Computed values

1. CdVF6 (space group Fm-3m), spins alternating (001) planes: HSE06 (remark: doubtful) calculated band gap 3.3 eV
2. Hg2 Mg1 Te6 Zn3 (space group C2), under biaxial strain of +1.6% in the (001) plane, other dimensions fixed: revM11 calculated band gap 5.4 eV
3. Co3 Pt5 Ti1 (space group Imm2): PBEsol formation energy -0.3 eV per atom
4. W3Ti2Si2C7 (space group R3m): r2SCAN volume 12 Å³ per atom
5. S (space group C2/c), at 3 GPa: HSE06+D3 volume 22 Å³ per atom; vs observed: S (C2/c) at ambient pressure: volume 24.55 Å³/atom (163 K, diffraction)
6. Cu2 In1 Li1 Se4 Ti1 (space group P-42m): PBEsol (remark: doubtful) hole mass (harmonic mean over directions) 1.696 m_e
7. antiperovskite Lu3AlC (space group Pm-3m), on the lattice of Lu3TlC: r2SCAN mean distance to the nearest neighbour 2.578 Å, mean distance from the Al site to its 12 nearest neighbours 3.366 Å
8. Cd5 Hg2 S1 Te6 (space group Cm), under biaxial strain of +2.4% in the (001) plane, other dimensions fixed: GW (G0W0@r²SCAN) calculated smallest direct gap 0.813 eV
9. As4 Hg1 In4 Se1 (space group R3m), strained +2.25% in shear between [0001] and [1-100]: HSE06 calculated band gap 0.3 eV
10. Al1 Cu3 Nb1 (space group Cmcm), uniaxial strain ε = +1.5% along [001]: r²SCAN+SOC density of states within about 0.2 eV of the Fermi level 0.431 states/eV per atom
11. MgZn3S3Te (space group P3m1): LDA hole mass (harmonic mean over directions) 0.296 m_e
12. Be1 Mn1 Se1 Te1 (space group P3m1), in the ZnBeSeTe lattice: HSE06 calculated band gap 0.9 eV
13. Mg1 S4 V2 (space group Fd-3m): PBEsol density of states within about 0.4 eV of the Fermi level 0.763 states/eV per atom, spin polarisation near the Fermi level 95.92 %, largest spin moment on one atom 1.833 μB
14. I1 Np1 O1 (space group P4/nmm): HSE06+D3(BJ) (remark: doubtful) calculated band gap 0.7 eV
15. As1 Br2 Cl1 Sr3 (space group P4/mmm): MACE-MPA-0 (machine-learned potential) shear modulus (Hill average) 19.65 GPa, Young's modulus (Hill average) 48.41 GPa, elastic constant C11 77.77 GPa, elastic constant C12 7.62 GPa, elastic constant C13 6.57 GPa, elastic constant C33 73.40 GPa
16. B6 C1 Na1 (space group Amm2): r2SCAN electron effective mass 0.35 electron masses
17. Ba2 O5 Tl2 (space group Ima2): r2SCAN reflectance at 589 nm 18.52 %, refractive index at 589 nm 2.443, extinction coefficient at 589 nm 0.374, refractive index at 193 nm 1.973, extinction coefficient at 193 nm 0.718
18. Co3 Ga1 Ni2 (space group Cmmm): PET-OMat-S (machine-learned potential) (remark: without LO-TO splitting) highest zone-center phonon 267 cm⁻¹
19. Bi1 Ca2 O6 Os1 (space group R-3): MACE-MPA-0 (machine-learned potential) lowest optical phonon at the zone centre (negative if imaginary) 103.0 cm⁻¹
20. Ca1 O5 Pb2 (space group C2/c): r2SCAN electron effective mass 0.24 electron masses
21. Ba1 Rh2 Sn1 (space group Pmmn): r2SCAN volume 25 Å³ per atom
22. Cu2 Ta1 (space group I4/mmm): LDA density of states within about 0.2 eV of the Fermi level 0.828 states/eV per atom, mean Fermi velocity 5.271 10⁵ m/s
23. Al3 As2 Cu1 S2 (space group P-4m2), in the CuAl3As2Se2 lattice: HSE06 calculated smallest direct gap 1.986 eV
24. Nb5MoCu4 (space group P4/mmm): SevenNet-l3i5 (machine-learned potential) (remark: without LO-TO splitting) highest zone-center phonon 181 cm⁻¹
25. Cu2 Pt1 Sc2 (space group I4/mmm), uniaxial strain ε = -2.4% along [110]: vdW-DF-C09 calculated band gap 0.0 eV
26. Fe1 Zr5 (space group C2/m): EAM (force field) lowest optical phonon at the zone centre (negative if imaginary) 46.74 cm⁻¹
27. Ga1 In1 Mg1 Te4 (space group I-4): MACE-MPA-0 (machine-learned potential) volume 35 Å³ per atom
28. Ca2 Hf1 Se4 (space group I4/mmm): HSE06 formation energy -1.6 eV per atom
29. Fe1 Ta4 V1 (space group C2/m): r2SCAN (remark: doubtful) density of states within about 0.2 eV of the Fermi level 0.842 states/eV per atom, spin polarisation near the Fermi level -24.68 %, largest spin moment on one atom 1.340 μB
30. Al2Ge2TeSe (space group P2/m): SG4 hole mass (harmonic mean over directions) 0.296 m_e
31. Ga1 Mn2 Zn1 (space group I4/mmm): PBEsol+DMFT largest lasting moment of a d shell in the paramagnet 2.221 μB, largest instantaneous moment of a d shell 2.795 μB
32. L12 Pt3Ag, +1% axial strain along [110] at fixed cross-section: WC (remark: doubtful) density of states within about 0.2 eV of the Fermi level 0.959 states/eV per atom